C (carbon) [Fd-3m, No. 227], vacancy-assisted diffusion of substitutional bismuth on carbon sites, path: the lowest for long-range travel, charge -1; PBEsol (remark: depends on the cell's size; the same calculation in r2SCAN missed its lab check); lowest principal component of the activation elastic dipole tensor, transition state minus the orientation average of the ground state (positive if the crystal expands): -29.4 eV; second-largest eigenvalue of the migration dipole tensor P_sad − ⟨Pgs⟩, ground state averaged over its orientations, positive sign for dilation: 29.8 eV; ΔP_max, largest principal elastic dipole of the transition state after subtracting the orientation-averaged ground-state dipole (positive for dilatation of the crystal): 49.2 eV
gaseous Mg(SiMe3)2⁺, doublet, cation of: bis(trimethylsilyl)magnesium; ωB97X-D3(BJ); zero-point vibrational energy: 6.078 eV
gaseous B(OMe)2, name: dimethoxoboron; G0W0@ωB97X-D3(BJ)//ωB97X-D3(BJ) (remark: not checked against measurements); IE of occupied level 13, numbered from the top with degenerate levels merged: 18.2 eV; IE of occupied level 14, numbered from the top with degenerate levels merged: 22.8 eV; IE of occupied level 15, numbered from the top with degenerate levels merged: 23.5 eV; IE of occupied level 16, numbered from the top with degenerate levels merged: 31.6 eV; IE of occupied level 17, numbered from the top with degenerate levels merged: 32.3 eV
gas-phase ligand exchange between Si(CH3)(OCH3)3 and Al(CH3)3 to form Si(CH3)2(OCH3)2 and Al(CH3O)(CH3)2; ωB97X-D3(BJ); ΔS‡(298 K, 1 bar) relative to separated reactants on the singlet surface: -229.6 J/(mol K); ΔZPE‡ (singlet, relative to separated reactants): 11.7 kJ/mol
a-In2O3, O atom (bonded to 4 In at 2.09 to 2.34 Å), melt-quench model no. 7, without defects; HSE06 on r2SCAN geometries (remark: such values missed their lab check; a learned potential made the glass); ¹⁷O quadrupole coupling constant (C_Q): -2.24 MHz
bare (-111) surface of monoclinic ZrO2, Cl atom (bonded to Si; 1.9 Å above the adsorbate-free surface's top heavy atom) of intact adsorbed SiCl4, adsorbate coverage of 0.75 per nm²; HSE06 ΔSCF on r2SCAN+rVV10 geometries (remark: not checked against measurements; at best metastable, as a reacted form is lower); Cl 2p3/2 BE shift (reference: Cl attached to Si in SiCl4 vapor): -2.64 eV
amorphous ternary oxide containing indium and zinc in a mole ratio of 1 to 3, O atom (bonded to 1 In and 2 Zn; 3.19 Å from the defect) at an O vacancy (charge 0; the missing O was bonded to 1 In and 3 Zn; nearest metals Zn at 1.8 Å, Zn at 1.9 Å, In at 2.2 Å, Zn at 2.8 Å and Zn at 3.4 Å); LAK on r2SCAN geometries (remark: such values missed their lab check; a learned potential made the glass); ¹⁷O quadrupole coupling constant (C_Q): 3.80 MHz
initially bare 4H-SiC(11-20), after adsorbing 3.7 Br per nm², reaction 1/2 Br2(g) → Br(surface), 1.07 nm² cell; r2SCAN+rVV10 (remark: this method missed its lab check on metals); coverage-averaged reaction energy, 0 → this coverage: -2.00 eV; average ΔE of reaction over the coverage range from 1.9 per nm² to the present coverage: -2.06 eV
gaseous GaH(NMe3), name: hydrido(trimethylamine)gallium; G0W0@ωB97X-D3(BJ)//ωB97X-D3(BJ); IE of occupied level 1, numbered from the top with degenerate levels merged: 7.0 eV
otherwise clean InP(110), reaction C2H5* + H* → C2H6(g) (recombinative desorption) at two bonded surface atoms (In-C2H5 and P-H), 1.47 nm² cell; transition-state theory on r2SCAN+rVV10 (remark: this method missed its lab check on barriers; a higher saddle may lie on the way); log10 of k in 1/s for the activated step at a temperature of 400 °C: 0.9; log10 of k in 1/s for the activated step at a temperature of 550 °C: 3.1; log10 of k in 1/s for the activated step at a temperature of 700 °C: 4.6
otherwise clean (110)-oriented AlSb surface, reaction Cl* + H* → HCl(g) (recombinative desorption) at two bonded surface atoms (Al-Cl and Sb-H), in-plane supercell area 1.61 nm²; rev-vdW-DF2//r2SCAN+rVV10 (remark: r2SCAN+rVV10 missed its lab check on barriers); energy barrier: 1.34 eV; reverse activation barrier measured from the adsorbed final state: 0.14 eV; overall kinetic barrier for reaction and desorption (largest cumulative climb between any state and a later one): 1.51 eV
amorphous In-Ga oxide (In:Ga = 1:5), Ga atom (bonded to 4 O; 3.83 Å from the defect) at an O vacancy holding one H (charge +1; as H on metal; the missing O was bonded to 1 In and 2 Ga; nearest metals Ga at 1.7 Å, In at 2.1 Å, Ga at 2.3 Å, Ga at 3.2 Å and Ga at 3.4 Å); HSE06 on r2SCAN geometries (remark: such values missed their lab check; a learned potential made the glass); ⁷¹Ga quadrupolar coupling constant C_Q: -25.5 MHz
SiO2 film on (1-100)-oriented 4H-SiC, C atom (bonded to 4 Si at 1.84 to 1.93 Å; 2.1 Å from the defect's centre; 2.9 Å into the 4H-SiC from the interface) at interstitial H (charge -1; 1.7 Å into the 4H-SiC from the interface) in a stack; r2SCAN ΔSCF on HSE06 geometries (remark: atoms' shifts narrowly missed their lab check; one small model of the interface); ΔEB(C 1s) relative to the same atom in the defect-free system: -0.65 eV
[Ag(C3H4N2)2]+ in aqueous media, linear, singlet, ligand bound by 2 ring N, protonated at ring N ×2; ligand, in any protonation state: pyrazole; B3LYP-D4/C-PCM with no outer waters; bond length d(Ag–N) to the ligand's ring donor atom: 2.101 angstrom
Al3O3N (amorphous), reaction Al-N + NH3 → Al-NH2 + H-N of one molecule with one Al-N bond, at one 1.88 Å bond picked for a low transition state and for a low product, with the attacked Al bonded to 4 O and 1 N, and the leaving N to 4 Al at angles of 89°, 109° and 110° to the bond; r2SCAN+rVV10 (remark: a learned potential made the glass; the attacked bond doesn't fully break); calculated gamma-point energy gap of the simulation cell at the TS geometry: 3.92 eV; calculated zone-centre energy gap of the cell at the product geometry: 3.84 eV
TiF4 adsorbed on Si-terminated C54-TiSi2(111) precovered with 3.7 N(CH3)2 per nm², 1.36 nm² cell; r2SCAN+rVV10//rev-vdW-DF2 (remark: the same calculation in rev-vdW-DF2 missed its lab check on clean surfaces); ΔE_ads (negative for stable adsorption): -0.40 eV; change in adsorbate binding energy from the clean surface (positive = weakened, negative = strengthened): -0.12 eV
O vacancy decorated with NH near the interface of amorphous HfO2 on amorphous In2O3, 2.0 angstroms inside the HfO2 (amorphous) from interface 1; r2SCAN (remark: one site in one model; a metastable level in HSE06; the passivant doesn't stay bonded at the defect; the defect moves or rebonds away from this site; a nearby site is lower; a lower state of another sort isn't counted; includes a wider rearrangement of the stack; the same calculation in HSE06 missed its lab check); E(+6/+5) − EV, with EV of amorphous In2O3: 0.58 eV
monolayer of Ga2SeTe2 adopting the α-In2Se3 structure, layer sequence Te–Ga–Te–Ga–Se from top to bottom, relative to the polar form with its fourfold metal at the bottom, AbCaB form (both metals sixfold, middle anion centred), own relaxed lattice; r2SCAN (remark: not checked against measurements; rough, as the gap is nearly or fully closed; the gap closes away from the polar form, so it's sensitive to the k-mesh; the polar form is unstable); energy relative to the polar phase: 292.95 meV per 5-atom cell
O vacancy near the interface of amorphous Al2O3 on monolayer WSe2, 3-coordinated site (all Al) in amorphous Al2O3, 3.8 Å away from interface 2; HISS (remark: one site in one model; a nearby site is lower; a lower state of another sort isn't counted; not converged with the cell's size; a lower structure may be missing; the same calculation in HSE06 missed its lab check); Hubbard U of the defect level, U_eff, with q = +1 as the middle charge state: -0.72 eV
dissociation of adsorbed MoBr4 into adsorbed MoBr3 and Br on the Cl-covered, Si-terminated Mo3Si(110) surface (7.4 Cl nm⁻²), slab cell with a surface area of 1.35 nm²; harmonic transition-state theory on rev-vdW-DF2 (remark: this method missed its lab check on clean surfaces' barriers; the layer rearranges into a higher form than its reference, and a lower one may exist; any barrier to entering the layer is left out; may be too fast, as any rise to the separated fragments isn't counted); log10 of the reactive sticking coefficient at 300 °C, neglecting site blocking by the layer: -1.7
monoclinic gallium sesquioxide, vacancy on O's site, threefold-coordinated O site (two tetrahedral Ga neighbors), +2 charge state; r2SCAN + T-matrix (remark: not checked against measurements; the defect's scattering is probably a little low; a charged defect's resonance can depend on the cell's size; a lower structure may have been missed; this charge state may not be the stable one); lowest resonance frequency of phonon scattering from scattering phase shifts, sharp and broad resonances alike: 2.1 THz
wurtzite gallium mononitride [P63mc, No. 186], gallium-site calcium paired with gallium-site boron, spin magnetic moments of 1 and 0 μB in charge states 0 and -1, respectively; r2SCAN (remark: from an extrapolated curve; such values missed their lab check); E_rel (q = 0, from the q = -1 geometry): 0.48 eV; dimensionless Huang–Rhys coupling constant S for the defect relaxing in charge state 0 from its charge -1 geometry: 13
ordered Hf0.5Zr0.5O2 [Pc, No. 7], oxygen-site carbon paired with hafnium-site aluminum, polar orthorhombic phase, Hf and Zr in alternate (001) planes, charge 0, spin 1/2, on the O site with 2 Hf and 1 Zr at a mean 2.11 Å, about C1 symmetry, nucleus: Zr with 7 O at 2.09 to 2.26 Å, 3.15 Å from the atom with the most spin; PBEsol on HSE06 geometries (remark: the isotropic part lacks core polarization); ⁹¹Zr anisotropic hyperfine coupling constant b (A∥ = a + 2b): -1.86 MHz
PtAl2 [Fm-3m], fluorite-type structure, in shear on (110) along [1-10], other stresses relaxed; r2SCAN (remark: past the first instability in r2SCAN); lowest vibrational frequency of a small supercell strained 14% in shear (rigid translations removed, imaginary shown as negative): 1.10 THz; lowest vibrational frequency of a small supercell strained 17.5% in shear (rigid translations removed, imaginary shown as negative): -0.61 THz; lowest vibrational frequency of a small supercell strained 28% in shear (rigid translations removed, imaginary shown as negative): -2.02 THz; lowest vibrational frequency of a small supercell strained 42% in shear (rigid translations removed, imaginary shown as negative): -3.31 THz
(101) surface of α-cristobalite SiO2 with 4.9 Q³ silanols/nm², band of the bend of OH bonded to Si (mixed with the Si-O stretch of OH bonded to Si; motion of the slab's own bonds; the higher in wavenumber of 2 such; one mode per cell) at the reacting site after the step O-SiMe3* + [AlMe2(OiPr)]2 → O-Al2Me3(OiPr)2* + SiMe4 (earlier: SiMe3(NMe2) binds at O-H and loses NMe2 as HNMe2), 1.6 nm² per periodic cell; PBEsol (remark: such values missed their lab check in r2SCAN+rVV10; the product may have lower forms); vibrational frequency in the harmonic approximation: 950 cm-1
monoclinic HfO2 [P21/c], Nb on Hf's site next to Sc on Hf's site, charge 0; r2SCAN (remark: such values missed their lab check); initial-state O 1s BE shift vs. pristine bulk (one atom, 0.6 Å from defect center): 0.68 eV; initial-state O 1s BE shift vs. pristine bulk (one atom, 2.3 Å from defect center): 0.37 eV; initial-state O 1s ΔBE referenced to the defect-free host (1 atom, distance to defect center 2.4 Å, algebraic minimum over 2 nonequivalent sites at that distance): -0.23 eV; initial-state O 1s core-level shift (CLS, binding-energy scale) from pristine bulk for one atom in the shell 2.4 Å from the defect center, higher in value of the shell's 2 site classes: 0.52 eV; initial-state O 1s BE shift vs. pristine bulk (one atom, 2.8 Å from defect center): -0.29 eV; average change in oxygen 1s binding energy from its perfect-crystal value for 2 atoms 2.9 Å from the defect center (initial-state approximation): -0.17 eV
gaseous SbCl2(SH), name: dichloro(sulfanyl)antimony; binary-encounter-Bethe (BEB) theory on G0W0 levels//ωB97X-D3(BJ) (remark: not checked against measurements); electron-impact total ionization cross section (TICS) at 100 eV: 14.5 Å²; electron-impact total ionization cross section (TICS) at 200 eV: 10.8 Å²; electron-impact total ionization cross section (TICS) at 500 eV: 6.03 Å²; electron-impact total ionization cross section (TICS) at 1000 eV: 3.58 Å²
GaPtSc [Pnma, No. 62]; RPBE; cell parameter a: 6.453 angstrom; unit-cell parameter b: 4.401 angstrom; c-axis length: 7.6338 angstrom; vs observed: a = 6.308, b = 4.334, c = 7.514 Å (Guinier powder XRD, on the paper's own axes)
gaseous Si(SiCl3)Cl, name: chloro(trichlorosilyl)silicon; binary-encounter-Bethe (BEB) theory on G0W0 levels//ωB97X-D3(BJ) (remark: this method missed its lab check); peak electron-impact total ionization cross section (TICS): 20.0 Å²
bare Ta(110) surface, ordered monolayer of the phosphonic acid C6H7O3P (R-PO(OH)2 → RPO3H* + ½ H2, R = phenyl), areal density 4.35 nm⁻², 2-molecule supercell; rev-vdW-DF2 (remark: not checked against measurements; a ring has leant over, and binds through its carbons; a proton has passed between the heads, so the equation gives their average form); average reaction energy per adsorbate (uncoated surface and gas as reference, negative = favourable): -3.61 eV; SAM formation energy per area vs the unfunctionalized surface and gas-phase precursor (favorable when negative): -15.7 eV/nm²
SiHCl3(ads) → SiHCl2(ads) + Cl(ads) on Si-terminated tetragonal WSi2(112), CO-precovered at 9.6 nm⁻², slab cell with a surface area of 1.24 nm²; rev-vdW-DF2 (remark: this method missed its lab check on clean surfaces' barriers; the surface itself rearranges; the layer rearranges into a lower form than its reference; the layer has a lower arrangement that the search missed; counts from the reactant's rearranged layer; the top may be too high, as its layer is in a higher form than the reactant's; the search may have missed a lower arrangement of the layer; may include a further rebuilding of the surface; the layer is metastable); activation energy from the adsorbed reactant: 1.20 eV
organosilicate glass (SiCOH) with one methyl group to three Si (modelled as Si30C10O55H30), reaction Si-CH3 + CH3OH → Si-OCH3 + CH4 of one molecule with one Si-CH3 bond, at one 1.83 Å bond picked for a low product, with the attacked Si bonded to 3 O and 1 C, and the leaving C to 3 H and 1 Si at angles of 110°, 111° and 112° to the bond; r2SCAN+rVV10 (remark: the glass is a bond-switching model); ZPE correction to the energy of the unreacted molecule next to the bond (relative to the free gas and bare glass): 0.05 eV; zero-point energy correction to the transition-state energy relative to the free gas and the empty glass: -0.02 eV; zero-point contribution to the reaction energy (referenced to the isolated molecule and the empty glass, by-product in the gas phase): -0.02 eV